First-principles data

Sc4NiAu2Ga [R-3m] | r²SCAN | average DOS within approximately ±0.2 eV of the Fermi level 0.608 states/eV per atom | Voigt–Reuss–Hill shear modulus 39.26 GPa | E_VRH 105.0 GPa | c11 165.1 GPa | c12 89.26 GPa | c13 69.76 GPa
RuAg3Co2 [P3m1], on the lattice of RuNi3Co2 | LDA | magnetic moment per atom 0.38 μ_B/atom
SiSn [F-43m] | HSE06 | theoretical direct band gap 1.444 eV | hole effective mass (harmonic mean over directions) 0.128 m_0
tetragonal Zr5Mn4Ru [P4/mmm, no. 123] | mBEEF (remark: doubtful: the run may have ended in a false, metastable or unconverged electronic or spin state) | average DOS within approximately ±0.2 eV of the Fermi level 1.144 states/eV per atom | spin polarization P close to the Fermi level -49.86 % | largest atomic spin magnetic moment 2.818 μB
cubic K2TaCl6 (potassium hexachlorotantalate(IV)) [Fm-3m, no. 225], under biaxial strain of -0.5% in the (110) plane | SevenNet-l3i5 (machine-learned potential) | E(ε) − E(0) 0.085 meV per atom | direction-averaged in-plane stress σip (positive for tension) -0.091 GPa
triclinic C24H12Cl4N4O2S8 [P-1, no. 2], under an applied pressure of 1 GPa | r2SCAN+D3(BJ) | a 3.608 Å | unit-cell parameter b 11.78 Å | unit-cell parameter c 15.56 Å | volumetric mass density 2.020 g cm⁻³ | ⟨dNN⟩ 1.304 Å | shortest O–neighbor distance in the first coordination shell 1.254 Å; vs experimental value: C24H12Cl4N4O2S8 (P-1): a = 3.757, b = 12.243, c = 15.804 Å (293.1 K, X-ray diffraction, on the paper's own axes)
cubic BaSrAgBi [F-43m, no. 216] | LDA | cell volume per atom 31.9 A^3/atom
tetragonal Rh8Cu [I4/mmm, no. 139], at the lattice parameters of Co8Cu | HSE06 (remark: doubtful: it relaxed to a cell whose proportions differ from the given one's by over 8%) | theoretical band gap Eg 0.00 eV
WPd3Rh5 [Imm2] | PBEsol | average DOS within approximately ±0.2 eV of the Fermi level 0.994 states/eV per atom
tetragonal InBiNb2O8 [I-4, no. 82] | CHGNet 0.3.0+D3(BJ) (machine-learned potential) | cell volume per atom 12.7 A^3/atom
willemite-II Si3N4 [I-43d], +1.5% biaxial strain in the (001) plane, other dimensions held | PBEsol (remark: doubtful) | hole effective mass (harmonic mean over directions) 1.331 m_0
monoclinic Ga6PAs5 [C2, no. 5], +1% uniaxial deformation along [100] | MVS | average electron effective mass 0.40 m_0
monoclinic Zn4TeSSe2 [Cm, no. 8] | Stillinger-Weber (force field) | cell volume per atom 23.6 A^3/atom
CsSbTe2 [R3m] | HSE06 | theoretical direct band gap 1.661 eV
tetragonal MgCrSi4O10 [P4/ncc, no. 130] | PBEsol | magnetic moment per atom 0.25 μ_B/atom
hexagonal Rh4Co5Ni [P-6m2, no. 187] | PBEsol | magnetic moment per atom 1.00 μ_B/atom
tetragonal HfPdCu [I4mm, no. 107], under biaxial strain of -0.5% in the (110) plane | r²SCAN | (110) out-of-plane strain 0.297 %
orthorhombic In2STe2 [Imm2, no. 44] | r²SCAN | Voigt–Reuss–Hill shear modulus 12.28 GPa | E_VRH 30.55 GPa | Poisson's ratio νH in the Hill approximation 0.244 | vL (polycrystal) 2.681 km/s | transverse elastic wave velocity in the polycrystal 1.560 km/s
rhombohedral In2Al5P3Bi4 [R3m, no. 160] | r²SCAN | formation energy per atom -0.15 eV/atom
V4Co5Bi5 [I-4] | HSE06 | theoretical band gap Eg 1.17 eV
hexagonal LuAuSi [P-6m2, no. 187], +1.5% uniaxial deformation along [0001] | r2SCAN+D4 | theoretical band gap Eg 0.00 eV
cubic NiFe [Pm-3m, no. 221] | LDA | average DOS within approximately ±0.2 eV of the Fermi level 1.558 states/eV per atom | spin polarization P close to the Fermi level -84.05 % | largest atomic spin magnetic moment 2.566 μB; vs experimental value: NiFe (alloy, Fm-3m): ordered moment = 2.6 μB (for Fe, neutron diffuse scattering)
DyAuPb [F-43m] | HSE06 | magnetic moment per atom 1.65 μ_B/atom
trigonal TiS2O6 [P-3m1, no. 164] | RPA@r2SCAN | formation energy per atom -1.75 eV/atom
rhombohedral K2SrBe2F8 [R-3m, no. 166] | HSE06 | cell volume per atom 13.5 A^3/atom
monoclinic Pt3Si [C2/m, no. 12], under biaxial strain of -1% in the (100) plane | HSE06 | cell volume per atom 14.6 A^3/atom
ZrPd5Zn [P4/mmm] | HSE06 | theoretical band gap Eg 0.00 eV
orthorhombic Ca3ZnO4 [Amm2, no. 38] | MACE-MPA-0 (machine-learned potential) | cell volume per atom 17.3 A^3/atom
orthorhombic La2GaAl2Sn [Ama2, no. 40] | r²SCAN | volumetric mass density 5.598 g cm⁻³ | ⟨dNN⟩ 2.791 Å | a 9.015 Å | unit-cell parameter b 8.896 Å | unit-cell parameter c 15.39 Å
monoclinic C6H3F3 [C2/c, no. 15] | rev-vdW-DF2 | cell volume per atom 10.8 A^3/atom; vs experimental value: volume = 11.65 Å³/atom (233 K, diffraction)
tetragonal Mg4SnO5 [I4, no. 79] | vdW-DF-cx (remark: doubtful: it includes the strain energy of another functional's geometry) | formation energy per atom -2.42 eV/atom
rhombohedral Ga2S2Te [R-3m, no. 166] | rev-vdW-DF2 | cell volume per atom 21.7 A^3/atom